Within WC, ScInYN3 (C2/m) is found to have a computed energy gap of 0.93 eV.
Within DFT (PBEsol), a freestanding sheet of TaHfSe2S2 (remark: doubtful) is found to have a WF of 4.93 eV.
Within PET-OMat-S (machine-learned potential), RuFe2Pt (P4/mmm) is found to have a volume per atom of 13.2 A^3/atom.
A freestanding sheet of Hf2ZrS2Se4 (biaxially strained in plane by -2%) was studied in DFT (PBE), where its IP equals 5.52 eV.
Within DFT (PBE), KNaH2Te2 (Pm) is found to have a me* of 0.30 m0.
Within CHGNet 0.3.0 (machine-learned potential), Fe2AlO4 spinel (biaxially strained by +0.75% in the (111) plane) (remark: doubtful: the cells may differ in a second way, such as a distortion that only some of them made, so their differences needn't come from the stated change) is found to have a volume per atom of 10.6 A^3/atom.
Ti5Nb2N7 (C2/m) (C2/m site ordering, fraction of unlike pairs = 38%) was studied in DFT (PBE), where its formation energy per atom equals -1.51 eV atom⁻¹.
InAlPSb (P3m1) (biaxially strained by -2.4% in the (10-10) plane) was studied in DFT (LDA), where its density of states within about 0.2 eV of the Fermi energy equals 0.089 states/eV per atom.
Sn4SSeTe2 (C2/m) was studied in DFT (LDA), where its ρ equals 6.474 g/cm3, its ⟨dNN⟩ equals 2.939 angstrom, its a equals 13.98 angstrom, its b lattice parameter equals 4.255 angstrom, its lattice parameter c equals 7.365 angstrom and its conventional unit-cell parameter β equals 100.1 degrees.
Within DFT (PBE), InCrCN (P4/mmm) (at the lattice parameters of InTiCN) is found to have a density of states within about 0.2 eV of the Fermi energy of 0.490 states/eV per atom, a mean carrier speed at the Fermi energy of 3.811 10⁵ m/s, a spin polarisation of the electronic states near the Fermi level of 67.05 % and a largest atomic spin magnetic moment of 2.633 μB.
WNi (R-3m) was studied in EAM (force field) (remark: without LO-TO splitting), where its ω_max(Γ) equals 243 cm-1.
Within hybrid DFT (HSE06), CsBi (P21/c) (strained +6.75% in shear between [001] and [010]) is found to have a computed energy gap of 0.74 eV.
TiSiC2 (P63mc) was studied in SevenNet-0 (machine-learned potential), where its volume per atom equals 11.6 A^3/atom.
Within DFT (PBEsol), FePtB2 (Amm2) (at the lattice parameters of FeNiB2) is found to have a computed energy gap of 0.00 eV.
Sn2Si3CGe4 (R3m) was studied in DFT (PBEsol), where its volume per atom equals 21.5 A^3/atom.
VTiO3 (Pm-3m) (external pressure of 4 GPa) was studied in DFT (PBEsol), where its volume per atom equals 10.7 A^3/atom.
Ce2ZrSe6 (P-3m1) was studied in SevenNet-0 (machine-learned potential) (remark: doubtful: it relaxed to a cell whose proportions differ from the given one's by over 8%), where its formation energy per atom equals -1.47 eV atom⁻¹.
Within DFT (PBEsol), AgCu5Sn2 (Pm) (biaxially strained by +2% in the (010) plane) is found to have a computed energy gap of 0.00 eV.
Within DFT (LDA), SnWS3Se (P3m1) (remark: doubtful: it includes the strain energy of another functional's geometry) is found to have a formation energy per atom of -0.53 eV atom⁻¹.
Within PET-OMat-S (machine-learned potential), InGaSb2 (C222) is found to have a Hill shear modulus of 16.07 GPa, a VRH-averaged elastic modulus E of 43.32 GPa, a Poisson's ratio (Hill) of 0.348, a speed of sound (longitudinal, polycrystalline) of 3.192 km/s, a vt (polycrystal) of 1.541 km/s and a ΘD (elastic) of 173.5 K.
TiV3O8 (Pmmm) was studied in DFT (r2SCAN), where its net magnetization equals 0.25 μB/atom.
B2 HfCo was studied in PET-OMat-S (machine-learned potential) (remark: not the ground state), where its volume per atom equals 15.7 A^3/atom. Experiment gives it a volume of 15.84 Å³/atom (diffraction).
Within DFT (r2SCAN), ZIS (I-4) is found to have a me* of 0.22 m0.
Au (Im-3m) was studied in DFT (LDA), where its volume per atom equals 16.9 A^3/atom. In the lab, Au (Fm-3m) shows a volume of 16.88 Å³/atom (293 K, diffraction).
CuCNSe (R3m) was studied in MACE-MPA-0 (machine-learned potential), where its Hill shear modulus equals 9.66 GPa, its VRH-averaged elastic modulus E equals 27.07 GPa, its elastic stiffness constant C11 equals 50.63 GPa, its elastic stiffness constant C12 equals 32.63 GPa, its elastic stiffness constant C13 equals 33.69 GPa and its elastic stiffness constant C33 equals 154.2 GPa.
Within PET-MAD-S 1.6 (machine-learned potential), Tl2ZnTiS4 (C2/m) is found to have a bulk modulus B0 of 35 GPa.
Ga5AlN6 (Cm) (+1.6% biaxial strain in the (001) plane) was studied in PET-OMAD-S (machine-learned potential), where its volume per atom equals 11.4 A^3/atom.
Within PET-MAD-S 1.6 (machine-learned potential), Cd3Zn3S5Se (Pmm2) (external pressure of 12 GPa) is found to have a volume per atom of 16.7 A^3/atom.
Within DFT (LDA), W2SSeTe2 (P3m1) (external pressure of 0.5 GPa) is found to have a computed smallest direct gap of 1.237 eV.
Within HSE06@PBE, Ga3Al4PAs6 (Cm) (biaxially strained by -1% in the (100) plane) is found to have a computed smallest direct gap of 2.006 eV.
Sn3Si5 (P-43m) was studied in DFT (LDA) (remark: without LO-TO splitting), where its ω_max(Γ) equals 435 cm-1.
Within DFT (LDA), GeSSe (P1) is found to have a formation energy per atom of -0.30 eV atom⁻¹.